Calculated properties

Compound & Symmetry & System & Theory & Remark & Atomic volume [A^3/atom] & lab value \\
\hline
siderite (FeCO3) & R-3c & - & SevenNet-l3i5 (machine-learned potential) & - & 10.2 & volume = 9.76 Å³/atom (diffraction) \\
TaNb3Co8 & R3m & +3% biaxial strain in the (0001) plane & GGA-PBEsol & - & 12.7 & - \\
NiAs-type MoN & P63/mmc & -1.6% biaxial strain in the (10-10) plane & GGA-PBEsol & - & 9.6 & unstrained MoN (P63mc): volume = 10.01 Å³/atom (diffraction) \\
HfTiO$_{4}$ (hafnium titanate) & P2$_{1}$2$_{1}$2, #18 & - & MACE-MPA-0+D3(BJ) (machine-learned potential) & - & 11.3 & - \\
Ba3P & P63/mcm & at 6 GPa & MACE-MPA-0 (machine-learned potential) & - & 36.5 & - \\
Ag$_{2}$Nb$_{2}$O$_{3}$Se$_{3}$ & R3, #146 & - & SevenNet-l3i5 (machine-learned potential) & - & 19.1 & - \\
cubic perovskite SrNbO$_{3}$ & - & - & GGA-PBEsol & - & 13.0 & SrNbO3 (Pnma): volume = 13.07 Å³/atom (diffraction) \\
body-centered cubic platinum & - & - & r²SCAN & - & 15.5 & Pt (Fm-3m): volume = 15.09 Å³/atom (diffraction) \\
CrTiCN & P4/mmm & - & GGA-PBEsol & - & 8.9 & - \\
Cr-Fe-Cu-In compound CrFeCuIn & P4mm, #99 & at a pressure of 4 GPa & GGA-PBEsol & not the ground state & 13.6 & - \\
Nb8CN7 & C2/m & -1% uniaxial strain along [100] & PET-OMAD-S (machine-learned potential) & - & 10.4 & - \\
SiGe$_{5}$P$_{8}$ & Pm, #6 & - & PET-MAD-S 1.6 (machine-learned potential) & - & 22.9 & - \\